According to PBEsol, gold gallium selenide (AuGaSe₂) in #84 has a hole eff. mass (directional harmonic avg.) of 0.620 m0, a G_Hill of 5.55 GPa, a polycrystalline Young's modulus (Hill) of 13.88 GPa, a C11 of 12.46 GPa and a C12 of 1.76 GPa.

At the PBEsol+D3(BJ) level, Bi₂O₂BrI in #99 shows a hole eff. mass (directional harmonic avg.) of 0.664 m0.

According to HSE06, KRb2Tl3I6 in C2/m (remark: doubtful) has a hole eff. mass (directional harmonic avg.) of 1.302 m0.

According to PBEsol, iridium rhodium phosphide (IrRh₃P₈) in #1 (remark: doubtful) has a hole eff. mass (directional harmonic avg.) of 0.305 m0.

According to PBEsol, MgCa₂AsSb in #36 has a hole eff. mass (directional harmonic avg.) of 0.464 m0.

According to SCAN+rVV10, cadmium zinc telluride (CdZn₄Te₅) in #8 has a hole eff. mass (directional harmonic avg.) of 0.196 m0.

According to MGGAC, GaAlCu₂Se₂Te₂ in #5 has a hole eff. mass (directional harmonic avg.) of 0.448 m0.

According to HSE06+D3, an ultrathin sheet of SnMgSi₂O₆ in #146 (number of layers: 3) (remark: doubtful) has a hole eff. mass (directional harmonic avg.) of 7.356 m0.

At the r2SCAN+D3(BJ)-ATM level, a sheet of ZrPtSSe3 in Pm (1 layer) (remark: doubtful) shows a hole eff. mass (directional harmonic avg.) of 0.361 m0.

According to r2SCAN, thallium mercury selenide (Tl₂HgSe₂) in #55 has a hole eff. mass (directional harmonic avg.) of 1.539 m0.

At the r2SCAN level, InGaAl₆As₆BiSb in #8 (remark: doubtful: the gap is so narrow that the bands may be inverted) shows a hole eff. mass (directional harmonic avg.) of 0.196 m0.

According to r2SCAN+D3(BJ), an ultrathin sheet of AgP₂BiSe₆ in #148 (1-layer) (remark: doubtful) has a hole eff. mass (directional harmonic avg.) of 1.000 m0.

According to HSE06, SnSrBaGeN₄ in #82 has a hole eff. mass (directional harmonic avg.) of 1.010 m0 and an E_mix (ref. BaSrSn₂N₄ and BaSrGe₂N₄, both I-4) of 17.11 meV atom⁻¹.

At the AK13 level, Ca₄K₂RbCsSb₄ in #107 (remark: doubtful) shows a hole eff. mass (directional harmonic avg.) of 4.908 m0.

At the r2SCAN level, AgCuNa₄Cs₂O₄ in #65 (remark: doubtful) shows a hole eff. mass (directional harmonic avg.) of 3.101 m0.

At the TASK level, barium tin titanium oxide (Ba₂SnTiO₆) in #225 (remark: doubtful) shows a hole eff. mass (directional harmonic avg.) of 1.157 m0.

According to PBEsol, MoKCs₂Br₃Cl₃ in #42 (remark: doubtful) has a hole eff. mass (directional harmonic avg.) of 2.769 m0.

According to r2SCAN, Al₂In₂BAs₂P₃ in #8 (remark: doubtful) has a hole eff. mass (directional harmonic avg.) of 0.362 m0.

At the r2SCAN+SOC level, half-Heusler RhHfAs shows a hole eff. mass (directional harmonic avg.) of 0.254 m0.

According to PBEsol+D3(BJ), an ultrathin sheet of zinc telluride (ZnTe) in #166 (1-layer) has a hole eff. mass (directional harmonic avg.) of 0.223 m0.

According to rVV10, a sheet of ScOCl in Pmmn (3 layers) (remark: doubtful: two programs disagree under rVV10) has a hole eff. mass (directional harmonic avg.) of 0.716 m0.

At the PBEsol level, Ca₂Cs₂H₂Cl₃F in #69 shows a hole eff. mass (directional harmonic avg.) of 1.007 m0, a G_Hill of 17.93 GPa, a polycrystalline Young's modulus (Hill) of 44.77 GPa, a maximum zone-centre phonon frequency ω_max of the modelled cell of 1086 cm^-1, a Poisson's ratio from the Hill-averaged bulk and shear moduli of 0.248 and a polycrystalline P-wave velocity of 4.096 km s⁻¹.

According to r2SCAN, indium gallium aluminum sulfide (InGa₂AlS₆) in #15 (remark: doubtful) has a hole eff. mass (directional harmonic avg.) of 0.541 m0.

According to r2SCAN, CoCa₂TeO₆ in #14 (remark: doubtful: the cell isn't fully relaxed) has a hole eff. mass (directional harmonic avg.) of 4.238 m0 and a maximum atom-resolved spin moment of 2.636 Bohr magnetons. When it is measured, the ordered moment is 2.37 μB (for Co, 2.2 K, neutron powder diffraction).